First-principles data

crystal  space group  case  experiment  theory  remark  result
monoclinic Ga1 Rh1 Zn2  P2<sub>1</sub>/m, monoclinic  -  -  DFT-r2SCAN  -  formation energy -0.37 eV atom⁻¹
tetragonal Ba1 Pd1 Te1  I4<sub>1</sub>md, tetragonal  -  -  BEEF-vdW  doubtful: it includes the strain energy of another functional's geometry  formation energy -1.21 eV atom⁻¹
Pt12NbAl17  P-31m  -  -  DFT-r2SCAN  -  cell parameter a 7.363 angstrom; unit-cell edge length c 10.35 angstrom
tetragonal Ga3 Rh4 Sn1 Sr2  P-4m2, tetragonal  Sn<sub>Ga</sub><sup>0</sup> defect (4-fold site), 30-atom simulation cell, with respect to the elemental phases  -  BLYP  doubtful: it includes the strain energy of another functional's geometry  defect formation energy 0.82 eV
monoclinic Co1 Mn1 O4  C2/m, monoclinic  2D form, 1-layer  -  DFT-r2SCAN  -  ionisation energy 8.15 eV
rhombohedral K1 O8 S2 V1  R-3, rhombohedral  -  -  r2SCAN+rVV10  -  computed largest energy gap near the Fermi level 1.712 eV; computed energy gap between occupied and unoccupied states 1.038 eV
Ba2NdCu2NbO8  P4/mmm  -  -  PBEsol+DMFT  -  max. long-lived d moment (PM state) 0.752 Bohr magnetons; max. instantaneous d moment 0.920 Bohr magnetons
cubic cesium manganese chloride (CsMnCl<sub>3</sub>)  Pm-3m, cubic  -  a = 5.111 Å (CsMnCl3 III (cubic perovskite), high-pressure form)  DFT-PBEsol  -  cell parameter a 5.006 angstrom
Sr2Bi2O5  P21/c  neutral Bi-on-Sr antisite, 36-atom cell  -  DFT-r2SCAN  -  mean outward displacement of first-shell atoms from the defect site -0.127 angstrom; maximum host-atom displacement 0.352 angstrom
FeCo4Pt5  Pmmm  (110) surface, 6.5 Å film  -  DFT-r2SCAN  -  WF 5.00 eV
rhombohedral F6 Mn1 Ni1(11-20) surface  R-3, rhombohedral  9.9 Å thin film  -  r2SCAN+rVV10  -  electron affinity χ 8.17 eV
IrWO5  Amm2  -  -  MS0  -  DOS within ~0.4 eV of E<sub>F</sub> 0.249 states/eV per atom
beta-GaSe  P63/mmc  -  band gap = 2.0 eV  rev-vdW-DF2  -  computed largest energy gap near the Fermi level 0.871 eV; computed energy gap between occupied and unoccupied states 0.871 eV
monoclinic antimony sulfoiodide (SbSI)  C2/m, monoclinic  Sb<sub>I</sub><sup>0</sup> defect, 36-atom simulation cell, with respect to the elemental phases  -  rVV10  -  defect formation energy 2.52 eV
rhombohedral Pt4 Th3  R-3, rhombohedral  v<sub>Pt</sub><sup>0</sup> defect (site 3 of 3), 28 atoms per supercell  -  DFT-r2SCAN  -  DOS within ~0.4 eV of E<sub>F</sub> 0.655 states/eV per atom
tetragonal Au2 Mg1 Mn1(110) surface  P4/mmm, tetragonal  11.3 Å thin film  -  BLYP  doubtful: it includes the strain energy of another functional's geometry  specific surface energy 0.76 J/m²
L21 TiCo<sub>2</sub>Al  -  Sr<sub>Ti</sub> defect, 1 in every 8 substituted  -  DFT-PBEsol  -  substitution energy E<sub>sub</sub> 4.64 eV
chalcopyrite CdSiAs2  I-42d  -  band gap = 1.6 eV  M06-HF  -  computed largest energy gap near the Fermi level 5.641 eV; computed energy gap between occupied and unoccupied states 5.641 eV
monoclinic Ag2 Cr2 Mn1 S6  C2/m, monoclinic  -  -  HLE16  -  computed band gap 0.00 eV
tetragonal Hf1 Ir3 Y2  P4/mmm, tetragonal  Ag<sub>Ir</sub> defect (12-fold site), 1 in every 27 substituted  -  r2SCAN+rVV10  doubtful  DOS within ~0.4 eV of E<sub>F</sub> 0.412 states/eV per atom
rhombohedral I2 O1 Th1  R3m, rhombohedral  v<sub>I</sub><sup>0</sup> defect (site 2 of 2), 28 atoms per supercell  -  HSE06+D3(BJ)  -  computed largest energy gap near the Fermi level 2.178 eV; highest spin moment of any atom 0.044 Bohr magnetons
trigonal Mo1 Rh2 Ti3  P-3m1, trigonal  Ru<sub>Rh</sub> defect (next to 8 Ti), 1 in every 12 substituted  -  DFT-HSE06  -  substitution energy E<sub>sub</sub> 0.13 eV
tetragonal Ag1 Au1 Ba1 Mg2  I4mm, tetragonal  -  -  PET-OMAD-S (machine-learned potential)  -  elastic stiffness c44 19.24 GPa; isotropic Poisson ratio (VRH) 0.336; longitudinal acoustic velocity (polycrystalline average) 3.118 km/s; v<sub>t</sub> (polycrystal) 1.550 km/s; elastic Debye temperature θ<sub>D</sub> 177.1 K
Al4B2As3Sb3  Cm  Ge substituting for Sb (site 2 of 3), 1 in 9  -  DFT-r2SCAN  -  substitution energy E<sub>sub</sub> 0.31 eV
Ti3Cu4Si2  P-62m  (10-10) surface, 15.7 Å film  -  HISS  -  DOS within ~0.2 eV of E<sub>F</sub> 0.340 states/eV per atom
tetragonal Ni2 Si2 Zr1  I4/mmm, tetragonal  -  -  vdW-DF-cx  -  DOS within ~0.4 eV of E<sub>F</sub> 0.609 states/eV per atom
monoclinic Ga4 In1 O12 Sc3  C2/m, monoclinic  -  -  DFT-PBEsol  -  formation energy -2.52 eV atom⁻¹
monoclinic Ga3 Y5  C2/m, monoclinic  v<sub>Y</sub><sup>0</sup> defect (site 4 of 4), supercell of 32 atoms, under yttrium-rich conditions  -  DFT (LDA)  doubtful: it includes the strain energy of another functional's geometry  defect formation energy 2.87 eV
hexagonal Ni3 Pt2 Y1  P6/mmm, hexagonal  Y<sub>Pt</sub><sup>0</sup> defect, 36-atom simulation cell, with respect to the elemental phases  -  DFT-r2SCAN  doubtful  defect formation energy 0.97 eV
monoclinic Al3 As1 Ga1 N3  Pm, monoclinic  -  -  WC  -  DOS within ~0.4 eV of E<sub>F</sub> 0.059 states/eV per atom
RbNaMg2P2  P4mm  Ba substituting for Rb, 1 in 8  -  DFT-r2SCAN  doubtful  total spin magnetic moment of the cell 0.500 Bohr magnetons; highest spin moment of any atom 0.056 Bohr magnetons
Nb2Ru  P-3m1  (11-20) surface, 4.5 Å film  -  MS-PBEl  doubtful: it includes the strain energy of another functional's geometry  specific surface energy 2.40 J/m²